First-principles data

CoTa2S6 (R-3m, rhombohedral) by r2SCAN+rVV10 (remark: the magnetic order is undecided) => total magnetic moment per atom 0.02 Bohr magnetons per atom
K2SrRu2O7 (I4/mmm, tetragonal) by r²SCAN => total magnetic moment per atom 0.00 Bohr magnetons per atom
Co5SiB2 (I4/mcm) by r²SCAN => bulk modulus K 247 GPa
Co2F7 (C2/c, monoclinic) by r2SCAN+U => ΔE_f -1.84 eV atom⁻¹
CrSnSe2 (I4/mmm, tetragonal) by r²SCAN => highest magnetic moment on any atom 3.39 Bohr magnetons, saturation magnetization 0.00 T, magnitude of the spin polarisation P at the Fermi energy 0.00 %, energy advantage of parallel spin alignment over the best alternative arrangement -282 meV per magnetic atom
SrLaFeReO6 (P4/mmm, tetragonal) by derived from the RPA on the spins' coupling (on r2SCAN+U's orbitals) => E_FM − E_AFM for the lowest antiparallel configuration (RPA) 379 meV per magnetic atom
Ti4Mn5NiGe2 (Amm2, orthorhombic) by r²SCAN => highest magnetic moment on any atom 3.04 Bohr magnetons, saturation magnetization 0.33 T, magnitude of the spin polarisation P at the Fermi energy 12 %, energy advantage of parallel spin alignment over the best alternative arrangement -32 meV per magnetic atom
Hf3SiO8 (I-42m), (100) surface by r²SCAN => surface energy γ 1.53 J m-2
zirconium titanate (P2/c, monoclinic) by diffusion Monte Carlo on cohesion (with LDA's fixed nodes) => diffusion Monte Carlo cohesive energy 7.02 eV atom⁻¹
Ca2PdRhF8 (C2/m, monoclinic) by HSE06 => highest magnetic moment on any atom 0.52 Bohr magnetons, saturation magnetization 0.00 T, energy advantage of parallel spin alignment over the best alternative arrangement -99.2 meV per magnetic atom
RuO(PO4) (C2/c, monoclinic) by HSE06 => calculated lowest direct bandgap 1.98 eV
ThCo2Si2 (I4/mmm) by r²SCAN => theoretical density 8.62 g/cm3, ΔE vs. competing phases -103 meV per atom, E_coh per atom 5.69 eV atom⁻¹, DOS(E_F) 0.52 per eV per atom
Na4SiTe4 (P-43m) by SCAN => theoretical density 3.83 g/cm3
Ga7Al4As11 (Imm2, orthorhombic), light: lamp, lifetime: 1, gap: HSE06, bands: semilocal by a photovoltaic cell's simulation (drift-diffusion, with HSE06's gap and AMSET on r2SCAN's bands) => η_cell under lamp irradiation 31.3 %, open-circuit voltage under lamp illumination 0.84 V, short-circuit responsivity under the lamp spectrum 471 mA/W, fill factor under lamp illumination 79 %
lead monofluoride (R-3m, rhombohedral) by r2SCAN+rVV10 => volume per atom 19.5 Å³/atom
RbNdTc2O6 (R3) by r²SCAN (remark: 4f moments left out) => total magnetic moment per atom 0.00 Bohr magnetons per atom
La2PdIrO6 (Pnma, orthorhombic) by r²SCAN => ΔE_f -2.22 eV atom⁻¹
manganese(III) fluoride (C2/c, monoclinic) by HSE06+D3 (remark: the magnetic order is undecided) => total magnetic moment per atom 0.00 Bohr magnetons per atom
dicalcium silicide (P-62m, hexagonal), (10-11) surface by r²SCAN => surface energy γ 0.79 J m-2
Bi (I41/amd) by r2SCAN+rVV10 => theoretical density 10.61 g/cm3, ΔE vs. competing phases 88 meV per atom, E_coh per atom 2.44 eV atom⁻¹, DOS(E_F) 0.43 per eV per atom [experimental value: Bi (R-3m): cohesive energy = 209.6 kJ/mol (sublimation enthalpy at 298 K); Bi (rhombohedral, R-3m): density = 9.8 g/cm³ (298 K)]
Sc3AsSe6 (P-1, triclinic) by r2SCAN+rVV10 => volume per atom 24.5 Å³/atom
Mg3ZrO5 (C2/m) by r2SCAN+rVV10 => total magnetic moment per atom 0.00 Bohr magnetons per atom
Re3B (R-3c), (01-12) surface by r²SCAN => workfunction 4.56 eV
Cu2TiO5 (P1, triclinic) by r²SCAN => highest magnetic moment on any atom 0.59 Bohr magnetons, saturation magnetization 0.00 T, magnitude of the spin polarisation P at the Fermi energy 0.00 %
KTiO2 (P41212) by r2SCAN+rVV10 => volume per atom 15.9 Å³/atom
La4O5 (P-3m1, trigonal) by r²SCAN => ΔE_f -3.38 eV atom⁻¹
NbMoAs2 (P21/m), (101) surface by r²SCAN => workfunction 4.71 eV
Fe6SiB (P21/m, monoclinic) by r²SCAN => ΔE_f -0.08 eV atom⁻¹
Sc3HfIrPt3BiSb3 (R3m), (11-20) surface by r²SCAN => surface energy γ 1.62 J m-2
palladium selenite (P21/m, monoclinic) by vdW-DF-cx => volume per atom 15.0 Å³/atom [experimental value: volume = 15.14 Å³/atom (193 K, diffraction)]
LaP2O6F (P-1, triclinic) by r2SCAN+rVV10 => ΔE_f -2.97 eV atom⁻¹
TiPd3Zn2 (P-3m1, trigonal) by r²SCAN (remark: the magnetic order is undecided) => highest magnetic moment on any atom 0.18 Bohr magnetons, saturation magnetization 0.00 T, magnitude of the spin polarisation P at the Fermi energy 0.00 %, energy advantage of parallel spin alignment over the best alternative arrangement 0.0 meV per magnetic atom